First-principles data

As1 B2 Ga2 P1 Sb2 (Pm); PBE; mean bond length between the B site and its 4 nearest neighbours: 2.251 angstrom
Ga1 O3 Sc1 (Pnma), uniaxially strained by -1.5% along [001]; PBE; longest Ga bond length in the first coordination shell: 2.079 angstrom; average transverse strain: 0.523 %
Al2 As4 Ga3 Sb1 (R3m); PBE (remark: without LO-TO splitting); highest optical phonon frequency at Γ: 349 1/cm
Hg1 P2 Rb4 (R-3m), with the lattice vectors of K4HgP2; PBEsol (remark: doubtful); static ε_r: 7.6
Nb2 O6 Pb1 (R3), (0001) in-plane biaxial strain of +1%; PET-OMAD-S (machine-learned potential); strain energy per atom: 1.649 meV/atom; avg. in-plane stress (+ = tension): 1.894 GPa
anatase TiO2, [110] axis strained by +1%, remaining dimensions unchanged; GW (G0W0@PBEsol); calculated direct band gap: 3.898 eV; vs experiment: unstrained TiO2 (anatase, I41/amd): smallest direct gap 3.98 eV (experiment quoted from earlier work)
Ba4MgCdSn2 (R-3m); LDA; DOS within ~0.2 eV of E_F: 0.250 states/eV per atom
ordered AlP0.6Sb0.4 (R3m); r2SCAN; average volume per atom: 23.8 Å³ per atom
HfCrFe2 (P4/mmm), -3.6% uniaxial strain along [001]; LDA; calculated electronic band gap: 0.00 eV
Fe1 Na3 O4 Rb2 (Ibam); PBE+U; average volume per atom: 18.8 Å³ per atom
Co2 Cu1 Ni1 (I4/mmm); r2SCAN+rVV10; magnetic moment per atom: 1.06 Bohr magnetons per atom
Hf1 S8 W3 (P-6m2), (0001) in-plane biaxial strain of -3%; PBE; DOS within ~0.4 eV of E_F: 0.123 states/eV per atom
ilmenite-type LiNbO3 (R-3); LDA; relative energy vs. the R-3c polymorph: 14.01 meV/atom
Ge1 O8 Si1 Sn2 (C2), (100) in-plane biaxial strain of +1.5%; PBEsol; lattice parameter a: 6.967 angstrom; cell parameter along the b axis: 7.133 angstrom; unit-cell parameter c: 7.783 angstrom; density ρ: 4.002 g/cm^3; average nearest-neighbor distance: 1.741 angstrom; shortest O–X distance (X in the first shell): 1.639 angstrom
In2GaBSb4 (R3m); PBE; DOS within ~0.2 eV of E_F: 0.109 states/eV per atom
ScMn3B4O12 (R32); PBE+U; average volume per atom: 10.1 Å³ per atom